Computed values

Q: What does phonons alone in PBEsol, with the spins held in order, at 300 K give for AlMnCu₂ Heusler alloy?
A: The phonon-limited mean free path of electrons at 300 K is 15.9 nm and the phonon-limited resistivity at 300 K is 6.43 μΩ cm.
In experiments on it, the resistivity is 7 μΩ cm (Heusler).

Task: estimate the r2SCAN meta-GGA result for TcMo (space group Pm3̄m).
Answer: density 10.73 g/cm³, energy above competing phases 70 meV/atom, cohesive energy 5.87 eV/atom and states at Fermi level 1.09 per eV per atom

Task: estimate the PET-OMAD, harmonic (on a structure that the potential relaxed and DFT didn't) result for CuNaS (space group Cmcm) (element: Cu).
Answer: lowest optical phonon at Γ (negative if imaginary) by a learned potential 83 cm⁻¹, highest phonon at Γ without the LO shift by a learned potential 423 cm⁻¹, lowest phonon among the waves that double the cell (negative if imaginary) by a learned potential 31 cm⁻¹, most imaginary phonon (negative, or 0 if there is none) by a learned potential 0 cm⁻¹, top of the phonon spectrum by a learned potential 430 cm⁻¹ and mean phonon frequency by a learned potential 174 cm⁻¹

Q: What does r2SCAN+rVV10 give for KSbF₄ (space group P4/nmm)?
A: The net magnetic moment is 0.00 μB/atom.

Q: What does r2SCAN+rVV10 give for GeH₂·NH₃·H₂O (space group P2₁/c)?
A: The computed band gap is 3.25 eV.

Q: What does r2SCAN+rVV10, with faces that a learned potential relaxed and DFT didn't give for ZrAuTe₅ (space group Cmcm)?
A: The formation energy of a 5 nm particle, from slabs that a learned potential relaxed and DFT didn't is -0.392 eV per atom.

Task: estimate the GGA-PBEsol result for Mg₃Ge (space group Fm3̄m).
Answer: volume 20.6 Å³/atom

Task: estimate the r2SCAN meta-GGA result for BeCu (space group Pm3̄m).
Answer: formation energy -0.11 eV/atom

Q: What does Boltzmann equation in PET-MAD, on a structure that the potential relaxed and DFT didn't give for Be₂Na₂AsP (space group P6̄m2) (temperature: 300)?
A: The mean lattice thermal conductivity at 300 K by the Boltzmann equation in a learned potential is 12.09 W/(m K), the lattice thermal conductivity in its best direction at 300 K by the Boltzmann equation in a learned potential is 16.93 W/(m K), the lattice thermal conductivity in its worst direction at 300 K by the Boltzmann equation in a learned potential is 2.40 W/(m K), the ratio of the best direction's lattice thermal conductivity to the worst's at 300 K by the Boltzmann equation in a learned potential is 7.07, the mean lattice thermal conductivity with one isotope of each element at 300 K by the Boltzmann equation in a learned potential is 12.09 W/(m K) and the mean width of the phonons, as a share of their frequency, at 300 K by the Boltzmann equation in a learned potential is 1.2 %.

Task: estimate the linear response in PBEsol result for BiRbO₃ (space group Pm3̄m).
Answer: electron-phonon coupling λ 1.15

Q: What does r2SCAN meta-GGA give for P₂O₃S₂ (space group R3)?
A: The density is 2.40 g/cm³, the energy above competing phases is 35 meV/atom and the cohesive energy is 4.35 eV/atom.

Q: What does HSE06 hybrid DFT give for hexagonal La₂O₂S?
A: The volume is 19.7 Å³/atom.
Measurements on it find a volume of 19.70 Å³/atom (diffraction).

Q: What does r2SCAN meta-GGA give for ScTcC2 (space group P63/mmc)?
A: The density is 6.50 g/cm³, the cohesive energy is 6.80 eV/atom and the states at Fermi level is 0.083 per eV per atom.

Q: What does a relaxation time of 10 fs in r2SCAN with spin-orbit coupling give for TaCuLi₂Se₄ (space group P4̄2m) (temperature: 600, doping: 20)?
A: The peak power factor with electrons at 600 K for 10 fs is 19.3 μW/(cm K²) and the peak power factor with holes at 600 K for 10 fs is 22.0 μW/(cm K²).

Q: What does DFT-LDA give for TeCl₄ (space group I4₁/amd)?
A: The depth of absorption at 30.4 nm by TDDFT is 61.6 nm, the depth of absorption at 58.4 nm by TDDFT is 11.1 nm, the reflectance at 30.4 nm by TDDFT is 0.25 %, the reflectance at 58.4 nm by TDDFT is 10.2 % and the depth of absorption at 30.4 nm over that at 58.4 nm is 5.6.

Task: estimate the r2SCAN+rVV10 result for Cd2SbI (space group Pna21).
Answer: computed band gap 1.18 eV

Q: What does PBEsol with the coupling to phonons give for SrBa₂ (space group Cmcm)?
A: The Sommerfeld coefficient γ is 9.26 mJ/(mol K²).

Q: What does r2SCAN meta-GGA give for TaKSe₂ (space group P6₃/mmc)?
A: The density is 6.94 g/cm³ and the cohesive energy is 4.55 eV/atom.

Q: What does r2SCAN+D4 give for Zr₂BCl₂ (space group P3̄m1)?
A: The formation energy is -1.66 eV/atom.

Task: estimate the r2SCAN+rVV10 result for BiPb₃Pt (space group P4₂/mnm).
Answer: net magnetic moment 0.00 μB/atom

Task: estimate the r2SCAN+rVV10 result for NbOBr₂ (space group Cm).
Answer: formation energy -1.77 eV/atom

Task: estimate the r2SCAN+rVV10 result for defect chalcopyrite In₂HgSe₄.
Answer: density-of-states mass of the electrons 0.12 mₑ, electron mass in the lightest direction 0.11 mₑ, electron mass in the heaviest direction 0.16 mₑ, electrons' distance to the next band at their edge 1.89 eV, density-of-states mass of the holes 1.38 mₑ and hole mass in the lightest direction 0.61 mₑ

Task: estimate the r2SCAN+rVV10 result for TiCoKO₄ (space group P2₁/m).
Answer: density 3.87 g/cm³, energy above competing phases 38 meV/atom and cohesive energy 5.54 eV/atom

Q: What does r2SCAN+rVV10 give for CsW4S8 (space group P-1)?
A: The volume is 24.5 Å³/atom.

Task: estimate the HSE06 with spin-orbit coupling result for BiAlPo (space group R3̄m).
Answer: band gap by HSE06 with spin-orbit coupling 0.00 eV and topological band gap by HSE06 0.00 eV

Q: What does r2SCAN meta-GGA give for Tl₃OBr (space group Pnma)?
A: The formation energy is -0.73 eV/atom.

Q: What does HSE06 hybrid DFT give for AgKS (space group Cmcm)?
A: The computed least direct gap is 3.40 eV, the density is 3.57 g/cm³ and the energy above competing phases is 34 meV/atom.

Task: estimate the phonons alone in PBEsol, at 300 K result for AlNa₂Si (space group P4/nmm).
Answer: mean free path of electrons at 300 K 27.0 nm

Q: What does r2SCAN meta-GGA give for SnIBr (space group Pnma)?
A: The field gradient Vzz at I is -31.86 10²¹ V/m², the asymmetry η of the gradient at I is 0.00 and the frequency of ¹²⁷I's highest NQR line is 159.0 MHz.

Q: What does r2SCAN+rVV10 give for CsPbSn4 (space group P6/mmm)?
A: The volume is 33.8 Å³/atom.

Q: What does r2SCAN meta-GGA give for YbIr2Si2 (space group I4/mmm)?
A: The formation energy is -1.11 eV/atom.

Q: What does PBEsol, quasi-harmonic to first order give for Mn₂LuB₆ (space group Immm)?
A: The mean linear thermal expansion at 300 K by PBEsol is 5.5 10⁻⁶/K, the mean linear thermal expansion from 300 to 1000 K by PBEsol is 7.3 10⁻⁶/K, the mean Grüneisen parameter at 300 K by PBEsol is 1.23 and the thermal pressure coefficient at 300 K by PBEsol is 3.85 MPa/K.